Formula; Symmetry; System; Theory; Remark; Result; measured
Li4AgNI2; Immm; -; DD-r2SCANH; -; computed smallest direct gap 3.537 eV; -
SrSWO6; P3; -; hybrid DFT (HSE06); -; lowest optical phonon at the zone centre (negative if imaginary) 81.76 cm⁻¹; -
ordered Mg0.25Cd0.75Ge2; R-3m; -; MACE-MPA-0 (machine-learned potential); -; bulk modulus 44 GPa; -
Ni2Cd3; P-3m1; -; DFT (LDA); -; volume 16.1 Å³ per atom; -
Cd2YSi2; I4/mmm; -; DFT (r2SCAN); -; resistivity times mean free path, ρλ (along c) 11.18 10⁻¹⁶ Ω m²; -
hexagonal CdS; -; under uniaxial strain of +1% in the [11-20] direction; DFT-PBEsol; without LO-TO splitting; highest zone-center phonon 295 cm⁻¹; CdS (F-43m): highest zone-centre phonon = 246 cm⁻¹ (film, 4.1 nm, 100 K, in situ resonant Raman)
A-La2O3; -; -; DFT (r2SCAN); -; "elastic constant C33 134.4 GPa; elastic constant C44 64.08 GPa; Poisson's ratio (Hill average) 0.346; longitudinal speed of sound in a polycrystal 5.197 km/s; transverse speed of sound in a polycrystal 2.522 km/s; elastic Debye temperature 332.2 K"; Debye temperature = 433 K
Si3C; P-3m1; +3% axial strain along [11-20] at fixed cross-section; DFT (r2SCAN); without LO-TO splitting; highest zone-center phonon 734 cm⁻¹; -